r²SCAN gives nitrogen at an interstitial site in gamma-Ca2SiO4 (remark: with the framework broken) a binding energy for single-N insertion of -3.85 eV. r²SCAN predicts that GeNb16V15O80 in Cm, no. 8 has a mean atomic volume of 16.5 A^3/atom. r2SCAN+U gives Pb5HfTi4O15 in Cm a first-step weight loss due to O2 release of 1.2 %. In the lab, Y2O3 (Ia-3) shows a band gap of 5.6 eV (cubic). HSE06 predicts that cubic Y2O3 in Ia-3, no. 206 has a calculated smallest valence-to-conduction band separation at the same k-point of 5.68 eV. As measured, Bi2Te3 (R-3m) has a smallest direct gap of 0.18 eV. HSE06 gives Bi2Te3 in C2/m, no. 12 a calculated smallest valence-to-conduction band separation at the same k-point of 0.68 eV. r2SCAN+rVV10 gives the Na2Pb3Br8(100) surface in C2/m, no. 12 an ionisation energy of 7.24 eV. r²SCAN predicts that ZnTiNb2O8 in C2/c has a D_calc of 5.35 g/cm^3, a decomposition energy ΔEd (compound minus competing phases) of 5 meV/atom and a cohesive energy per atom of 6.29 eV per atom. r²SCAN gives Zr7TaO16 in P1, no. 1 a shear modulus G of 105 GPa and a Young's modulus (Y) of 272 GPa. an optimally tuned hybrid (PBE-based) predicts that Na2BaSi2O6 in P21, no. 4 has a tuned fraction of short-range exact exchange of 38.5 % and a Wannier spread Ω of the orbital used for tuning of 0.91 Å². r²SCAN gives NiZr24W7N48 in Cm a magnetization M of 0.00 μ_B/atom. r²SCAN gives Sr7YAl16Si16O64 in P-3, no. 147 (remark: the magnetic order is undecided) a maximum local moment m_max of 0.32 μ_B, a magnetisation μ0M of 0.01 T and an unsigned degree of spin polarisation at EF of 71 %. r²SCAN gives the Sm2RhGe3(11-21) surface in P63/mmc, no. 194 an E_vac − EF of 3.80 eV. RPBE predicts that the Mg4Cu(110) surface in I4/m, no. 87 has a DFT-RPBE adsorption energy E_ads of H of 0.01 eV. r²SCAN gives MgIr6Al5 in Immm a Wulff shape elongation of 1.01, a flatness of the equilibrium crystal shape of 1.03, an area-averaged γ of the equilibrium crystal shape (ECS) of 2.37 J/m², an E_form (5 nm NP) of -0.734 eV per atom and an equilibrium morphology sphericity of 0.92. r²SCAN predicts that Ti3BeP2 in Pnma has a shear modulus G of 115 GPa and a Young's modulus (Y) of 280 GPa. r²SCAN predicts that a neutral missing sulfur atom in Mg2GeS4 in Pnma, no. 62 (S-rich growth conditions) has a defect formation enthalpy ΔHf of 1.91 eV. r²SCAN gives BaSnSb2 in P4/nmm, no. 129 a D_calc of 5.79 g/cm^3, a decomposition energy ΔEd (compound minus competing phases) of 220 meV/atom, a cohesive energy per atom of 3.05 eV per atom and a DOS at the Fermi level of 0.39 per eV per atom. r²SCAN predicts that Hf4Ru12C3 in P4/mmm, no. 123 has an incompressibility of 271 GPa. In experiments on YIn3 (Pm-3m), the band gap is 0 eV (a metal, no gap). PBEsol gives L12 YIn3 a calculated band gap Eg of 0.00 eV. r²SCAN gives Sr2La2O5 in Cmce a mean atomic volume of 15.9 A^3/atom. r2SCANh gives Be8Ge8SbAs3P12 in C2, no. 5 a calculated band gap with SOC of 1.30 eV, a D_calc of 3.91 g/cm^3 and a decomposition energy ΔEd (compound minus competing phases) of 19 meV/atom. r2SCAN+rVV10 gives In2Te2Se in R-3m, no. 166 a magnetization M of 0.00 μ_B/atom. r²SCAN gives CaMg5 in P-62m, no. 189 a contribution of {0001} to the surface area of the equilibrium crystal shape (ECS) of 13.4 %. r2SCAN+rVV10 gives the (310) surface of SrPd4Bi12 in Im-3 a surface energy per unit area of 0.63 J/m².